| Formula | Space group | Theory | Remark | Result | measured |
|---|---|---|---|---|---|
| triclinic InTlP2Se6 | P-1 | HSEsol | - | calculated minimum direct band gap 2.37 eV | - |
| tetragonal titanium beryllide | I4/mmm | PBE0 | - | bulk elastic modulus 132 GPa | bulk modulus 117 GPa |
| Na2O | Fm-3m | r2SCAN | - | formation energy -1.38 eV atom⁻¹ | formation enthalpy -414.22 kJ/mol (298.15 K) |
| Y-124 (Y-124) | - | r2SCAN+rVV10 | - | Cu spin moment 0.47 μ_B | - |
| green phase Gd211 | - | r2SCANh | - | volume 14.1 Å3/atom | volume 14.16 Å³/atom (diffraction) |
| paraelectric SbSI | Pnma | revPBE | it relaxed far from the starting structure | formation energy -0.31 eV atom⁻¹ | SbSI (phase not stated): formation enthalpy -25.4 kcal/mol (vapour pressure measurement) |
| cubic Laves phase Fe2Y | - | BLYP | - | Y spin moment 0.30 μ_B; Fe spin moment 1.99 μ_B | ordered moment 1.77 μB (cubic, for Fe, from net magnetization and neutron Y moment) |
| hexagonal InTi2C | P63/mmc | PBE0 | - | shear modulus of a randomly oriented polycrystal 113 GPa; tensile modulus (isotropic) 269 GPa; aggregate Poisson's ratio 0.192; C11 324 GPa; C12 78.6 GPa; C13 56.5 GPa | - |
| AuCu3-type In3Yb | - | LAK | - | longitudinal acoustic velocity (vL) 3.28 km s⁻¹; speed of sound (shear) 1.94 km s⁻¹; TD 216 K | - |
| orthorhombic Pb4V2O21Se6 | Fdd2 | HSE06+D3 | - | calculated minimum direct band gap 3.66 eV | - |
| Fe2Ge3 | P-4c2 | r2SCAN0 | - | formation energy 0.26 eV atom⁻¹ | - |
| HgSb4S8 | C2/c | revPBE | it relaxed far from the starting structure | high-frequency relative permittivity 5.12 | electronic permittivity 7 (livingstonite, 295 K) |
| rhombohedral antimony tritelluride | R-3m | RPBE | it relaxed far from the starting structure | volume 43.0 Å3/atom | volume 31.97 Å³/atom (302 K, diffraction) |
| defect chalcopyrite zinc thiogallate | I-4 | B3LYP | - | volume 22.3 Å3/atom | - |
| tetragonal Pb2Pd | I4/mcm | OFR2 | - | a 6.863 Å; lattice parameter c 5.870 Å | a = 6.849, c = 5.833 Å (CuAl2 type, X-ray diffraction) |
| spinel Ti2LiO4 | - | MS2 | the same as without the splitting, since it is a metal in MS2 | maximum phonon frequency at Γ with the non-analytical term correction 638 cm⁻¹ | - |
| orthorhombic Ho2Ba3P4S16 | Pbcn | r2SCANh | 4f levels left out | calculated band gap 3.40 eV | - |
| YTe3 | Cmcm | PBE+D3 | - | volume 28.9 Å3/atom | - |
| CsCl-type thallous iodide | - | HSE06+D3 | - | volume 35.5 Å3/atom | volume 36.99 Å³/atom (diffraction) |
| beta-ferrous sulphate | - | MS2 | in its own antiferromagnetic order | net magnetic moment μ 0.00 Bohr magnetons per atom | - |
| perite BiPbO2Cl | - | LDA | - | volume 18.4 Å3/atom | volume 19.49 Å³/atom (diffraction) |
| hexagonal dinickel phosphide | P-62m | B3LYP | - | net magnetic moment μ 0.00 Bohr magnetons per atom | - |
| trigonal lithium calcium hexafluoroaluminate | P-31c | r2SCANh | - | a 4.977 Å; lattice parameter c 9.649 Å | a = 5, c = 9.65 Å (single crystal) |
| spessartine garnet Al2Mn3Si3O12 | - | AM05 | - | shear modulus of a randomly oriented polycrystal 82.3 GPa; tensile modulus (isotropic) 212 GPa; aggregate Poisson's ratio 0.285; C11 279 GPa; C12 107 GPa; C13 107 GPa | shear modulus 93.35 GPa (garnet, single crystal, 298 K, Hill average of single-crystal constants, resonance), Poisson's ratio 0.274 (garnet, 298 K, Hill average from single-crystal constants, resonance), C11 309.5 GPa (spessartite, garnet, single crystal, 298 K, 95 mol% spessartite), C12 113.5 GPa (spessartite, garnet, single crystal, 298 K, 95 mol% spessartite) |